{"formula": "Li2TaO3", "sg": "Immm", "xc": "OFR2", "mean density of states in a window of roughly ±0.2 eV centred on EF [states/eV per atom]": 0.188}
{"formula": "KAlSeS", "sg": "P1, no. 1", "xc": "r2SCAN meta-GGA", "E_f [eV/atom]": -1.41}
{"formula": "VRe3Te8", "sg": "R-3m, no. 166", "xc": "SCAN+rVV10", "remark": "doubtful: it includes the strain energy of another functional's geometry", "E_f [eV/atom]": 0.14}
{"formula": "ordered Hf0.5Ti0.5TaO4", "sg": "P2/m, no. 10", "case": "at a pressure of 7.5 GPa", "xc": "PBEsol+SOC", "computed band-gap energy [eV]": 0.00}
{"formula": "Hf6MnAsP", "sg": "P-6, no. 174", "case": "magnetic moments reversed on every other (10-11) plane", "xc": "optPBE-vdW", "remark": "doubtful: it includes the strain energy of another functional's geometry", "energy relative to the FM-initialized state [meV per Mn atom]": 22.22}
{"formula": "BeP2", "sg": "P21/c", "case": "+1% biaxial strain in the (010) plane", "xc": "HSE06 hybrid DFT", "computed smallest direct gap [eV]": 1.886, "E(ε) − E(0) [meV atom⁻¹]": 2.094, "mean biaxial stress (tension positive) [GPa]": 2.040}
{"formula": "Co6Zn3Al2Ga", "sg": "Cmmm, no. 65", "xc": "PET-OMat-S (machine-learned potential)", "Hill shear modulus [GPa]": 90.97, "polycrystalline Young's modulus (Hill) [GPa]": 230.7, "polycrystalline Poisson's ratio ν (Hill average)": 0.268, "polycrystalline longitudinal sound velocity [km/s]": 6.027, "shear sound speed (polycrystalline) [km/s]": 3.393, "Debye temperature ΘD from the average sound velocity [K]": 493.7}
{"formula": "TiTa2Ge6", "sg": "C222", "case": "+1.6% uniaxial strain along [001]", "xc": "BEEF-vdW", "mean density of states in a window of roughly ±0.2 eV centred on EF [states/eV per atom]": 0.301, "stress along the uniaxial loading direction (positive for tension) [GPa]": 5.069}
{"formula": "Mo3Fe", "sg": "Pm-3n", "case": "on the lattice of V3Fe", "xc": "DFT (PBEsol)", "bulk modulus B0 [GPa]": 492}
{"formula": "HfAgF6", "sg": "R-3, no. 148", "xc": "DFT-LDA", "remark": "doubtful: a missing or small moment may come from starting with too little spin, or none", "mean density of states in a window of roughly ±0.2 eV centred on EF [states/eV per atom]": 0.957}
{"formula": "SnVS3Se", "sg": "Pm, no. 6", "xc": "rVV10", "E_f [eV/atom]": -0.59}
{"formula": "Sn3Pt2Se10", "sg": "P-3m1", "case": "on the lattice of Sn3Pt2S10", "xc": "rev-vdW-DF2", "mean density of states in a window of roughly ±0.4 eV centred on EF [states/eV per atom]": 0.204}
{"formula": "TaTi2O6", "sg": "P312, no. 149", "xc": "r2SCAN meta-GGA", "mean density of states in a window of roughly ±0.4 eV centred on EF [states/eV per atom]": 0.436, "electron spin polarization in an energy window around EF [%]": 68.99, "max. atomic spin moment ms [μ_B]": 0.503, "ΔE relative to the P-31m ordered structure (67% unlike pairs) [meV atom⁻¹]": 53.16}
{"formula": "Sb2Te3", "sg": "I41md", "xc": "r2SCAN meta-GGA", "remark": "doubtful: it relaxed to a cell whose proportions differ from the given one's by over 8%", "V/N [Å³/atom]": 41.1, "measured": "Sb2Te3 (R-3m): volume = 31.97 Å³/atom (302 K, diffraction)"}
{"formula": "AgCu2BiSe4", "sg": "I-42m", "xc": "DFT (PBEsol)", "E_f [eV/atom]": -0.11}
{"formula": "MnFe5CoNi", "sg": "Immm, no. 71", "case": "+3% biaxial strain in (001), no Poisson relaxation", "xc": "DFT (PBEsol)", "net magnetization [Bohr magnetons per atom]": 2.14}
{"formula": "In2Ge3S3Te3", "sg": "R3m, no. 160", "xc": "r2SCAN+rVV10", "V/N [Å³/atom]": 25.1}
{"formula": "Pb2SnTiO6", "sg": "Fm-3m", "xc": "DFT (PBEsol)", "E_f [eV/atom]": -1.94}
{"formula": "Fe4MnGa5", "sg": "P4/mmm, no. 123", "xc": "r2SCAN meta-GGA", "net magnetization [Bohr magnetons per atom]": 1.13}
{"formula": "CuScSeTe", "sg": "R3m, no. 160", "xc": "HSE06 hybrid DFT", "V/N [Å³/atom]": 27.4}
{"formula": "C16H22Se8", "sg": "P-1, no. 2", "xc": "r2SCAN+D3(BJ)", "conduction-band effective mass [m_0]": 1.17}
{"formula": "Si3C4", "sg": "C2/m", "case": "+4.5% shear strain between [100] and [010]", "xc": "PET-OMat-S (machine-learned potential)", "E(ε) − E(0) [meV atom⁻¹]": 11.34, "tangential stress [GPa]": 7.985}
{"formula": "Ir3Sn4", "sg": "C2/m, no. 12", "case": "uniaxial [100] strain of -3.6%, laterally clamped", "xc": "DFT-LDA", "computed band-gap energy [eV]": 0.00}
{"formula": "RaCaScBiO6", "sg": "F-43m, no. 216", "xc": "LAK", "E_f [eV/atom]": -2.54}
{"formula": "MgLaFe2Sb2", "sg": "P-3m1, no. 164", "xc": "DFT (PBEsol)", "E_f [eV/atom]": -0.34}
{"formula": "C2H6Br2SSe", "sg": "P21/c, no. 14", "xc": "r2SCAN+D3(BJ)", "V/N [Å³/atom]": 15.0, "measured": "volume = 14.88 Å³/atom (100 K, diffraction)"}
{"formula": "FeMnPtAu5", "sg": "Pmm2, no. 25", "xc": "r2SCAN meta-GGA", "net magnetization [Bohr magnetons per atom]": 0.97}
{"formula": "Pt2Al3", "sg": "P-3m1, no. 164", "case": "uniaxial [11-20] strain of +2%, laterally clamped", "xc": "HSE12s", "mean density of states in a window of roughly ±0.2 eV centred on EF [states/eV per atom]": 0.158}
{"formula": "Cu2Sb-type MnAlGe", "sg": "P4/nmm, no. 129", "case": "-2.25% biaxial strain in (001), no Poisson relaxation", "xc": "HSE06 hybrid DFT", "net magnetization [Bohr magnetons per atom]": 0.94, "measured": "unstrained MnAlGe (Cu2Sb type, P4/nmm): saturation moment per atom = 0.567 μB"}
{"formula": "Cs2NaYbCl6", "sg": "Fm-3m", "case": "-2.4% biaxial strain in the (001) plane", "xc": "TASK", "remark": "doubtful", "hole effective mass (harmonic mean over directions) [m_0]": 1.868}
{"formula": "K2RuF6", "sg": "P-3m1", "xc": "CHGNet 0.3.0 (machine-learned potential)", "C44 [GPa]": 3.09, "polycrystalline Poisson's ratio ν (Hill average)": 0.353, "polycrystalline longitudinal sound velocity [km/s]": 2.869, "shear sound speed (polycrystalline) [km/s]": 1.366, "Debye temperature ΘD from the average sound velocity [K]": 183.2}
{"formula": "stannite Cu2HgSiTe4", "sg": "I-42m, no. 121", "case": "at a pressure of 1 GPa", "xc": "GW (G0W0@r2SCAN)", "computed band-gap energy [eV]": 0.68}